PbTe (Fm-3m): theory against experiment

Bulk modulus: calculated: PET-MAD-S 1.6 (machine-learned potential) 38.37 GPa; r²SCAN+rVV10 44.78 GPa; PBEsol 45.93 GPa; LDA 48.83 GPa | lab: 39.8 GPa; 41 GPa (rock-salt)
Shear modulus: calculated: PBEsol 27.06 GPa; PET-MAD-S 1.6 (machine-learned potential) 20.01 GPa; LDA 29.46 GPa; r²SCAN+rVV10 27.48 GPa | lab: 22 GPa (cubic, polycrystal, 293 K, isotropic average from single-crystal data); 23.1 GPa
Electron mass: calculated: LDA 0.117 m_e | lab: 0.21 m_e (halite, density-of-states); 0.22 m_e (cubic, 298 K)